Computed values

BaSrAg2S2Se [Cm] by r²SCAN+D3(BJ) (remark: doubtful: it includes the strain energy of another functional's geometry) -> enthalpy of formation -1.43 eV per atom
wurtzite aluminum arsenide [P6$_3$mc], at 4 GPa by GGA-PBEsol -> theoretical smallest valence-to-conduction band gap at the same k-point 1.869 eV [lab value: AlAs (zinc blende, F-43m) at ambient pressure: smallest direct gap 3.03 eV (300 K)]
Hg$_2$Al [P2$_1$/m] by HSE (remark: doubtful: it relaxed to a cell whose proportions differ from the given one's by over 8%) -> electronic DOS in a window of about ±0.2 eV centered on the Fermi energy 0.292 states/eV per atom
TiSeTe [P$\bar{3}$m1] by LDA+SOC -> electronic DOS in a window of about ±0.2 eV centered on the Fermi energy 0.474 states/eV per atom
TaZnSi$_2$ [P4/mmm], on the lattice of TaZnAl2 by HSE -> theoretical electronic band gap 0.00 eV
cesium hexafluoroosmate(V) (CsOsF$_6$) [R$\bar{3}$m] by DFT-LDA -> enthalpy of formation -2.37 eV per atom
ZrNb$_2$C$_2$ [Immm] by DFT-LDA -> theoretical electronic band gap 0.00 eV
LiZr$_3$ [Cmcm] by PET-MAD-S 1.6 (machine-learned potential) -> cell volume per atom 22.1 Å3/atom
KTlH2Cl4 [I422] by r²SCAN -> frequency of the lowest Γ-point optical mode (negative values denote imaginary frequencies) 38.91 cm⁻¹, direction-averaged optical dielectric constant 2.998, mean long-wavelength refractive index 1.731, birefringence n$_∥$ − n$_⊥$ relative to the optic axis -0.104
In$_2$GaAlP$_3$Sb [Cm], -1% biaxial strain in the (001) plane by PET-OMAD-S (machine-learned potential) -> frequency of the lowest Γ-point optical mode (negative values denote imaginary frequencies) 50.99 cm⁻¹
WSnO4 [Pnna], +1.5% biaxial strain in the (100) plane by PET-OMAD-S (machine-learned potential) (remark: without LO-TO splitting) -> highest phonon wavenumber at q = 0 (without LO–TO splitting) 932 cm⁻¹ [lab value: unstrained WSnO4 (Pnna): highest zone-centre phonon 778 cm⁻¹ (powder, micro-Raman spectroscopy)]
zinc telluride (ZnTe), -0.8% uniaxial strain along [111] by PET-MAD-S 1.6 (machine-learned potential) -> cell volume per atom 28.4 Å3/atom [lab value: unstrained ZnTe (F-43m): volume 28.22 Å³/atom (diffraction)]
BeZnTe$_2$ [I$\bar{4}$2d] by PBE0 -> theoretical smallest valence-to-conduction band gap at the same k-point 3.465 eV
K$_2$Sr$_2$AsP [P$\bar{4}$m2] by r²SCAN -> electron band mass 0.25 m0
In$_5$NAs$_4$ [R3m] by GGA-PBEsol (remark: without LO-TO splitting) -> highest phonon wavenumber at q = 0 (without LO–TO splitting) 485 cm⁻¹
In$_3$GaSb$_2$As$_2$ [Cm] by GGA-PBEsol -> transverse elastic wave velocity in the polycrystal 2.079 km s⁻¹, Debye temperature Θ$_D$ from the average sound velocity 222.9 K